First-principles data

* ordered Zr0.5Ti0.5O2 (I-4m2): DFT-HSE06 calculated electronic band gap 3.68 eV; vs observed: Zr0.5Ti0.5O2 (alloy, Pbcn): band gap = 3.65 eV (diffuse reflectance at room temperature)
* tetragonal scheelite KO4I, (001)-oriented surface, 6.5 Å thick film: PBE0@PBE EA 4.00 eV
* ordered Sc0.75In0.25N (R-3m), Pb_In center, sublattice concentration 1/4: DFT-PBEsol substitution energy 2.34 eV
* ordered HfS1.5Se0.5 (Cm), sheet, 2-layer stack: PBEsol+D3(BJ) cleavage energy Ecl 0.68 J/m^2